Computed values

compound & symmetry & system & functional & remark & result \\
\hline
PdIn$_2$ & Fm$\bar{3}$m & - & r2SCAN & - & E$_{form}$ -0.5 eV atom⁻¹ \\
BaCaSiO$_4$ & Pnma & - & PBEsol ΔSCF, scaled to measurement & in a strongly distorted host & estimated energy of the first Ce³⁺ 4f–5d absorption band 3.35 eV \\
ScZr$_2$TlB$_5$ & P$\bar{3}$m1 & - & r2SCAN & - & ρ 7.19 g cm⁻³; signed distance to the hull of all other phases (positive above) 45 meV per atom; atomisation energy per atom 6.24 eV atom⁻¹; total DOS at the Fermi energy 0.29 per eV per atom \\
SrRuH$_8$ & I4mm & - & r2SCAN & - & magnetization M 0.0 μ_B/atom \\
La$_2$Pt$_2$O$_7$ & Fd$\bar{3}$m & Ca incorporated on the La sublattice & the study of a defect (r2SCAN, against HSE06's band edges) & - & ΔE$_f$ of the defect at midgap under optimal growth conditions for its formation -0.11 eV \\
Ag$_{12}$Cd$_5$AlSn$_5$MoTe$_{12}$Se$_{12}$ & C2 & - & r2SCAN+rVV10 & - & E$_{form}$ -0.3 eV atom⁻¹ \\
Cd5Sn3Ge2N10 & Pna21 & - & HSE06 & - & calculated electronic band gap 1.3 eV \\
cubic perovskite YRh$_3$B & - & - & PBEsol & - & ρ 9.49 g cm⁻³; signed distance to the hull of all other phases (positive above) -46 meV per atom; total DOS at the Fermi energy 0.75 per eV per atom \\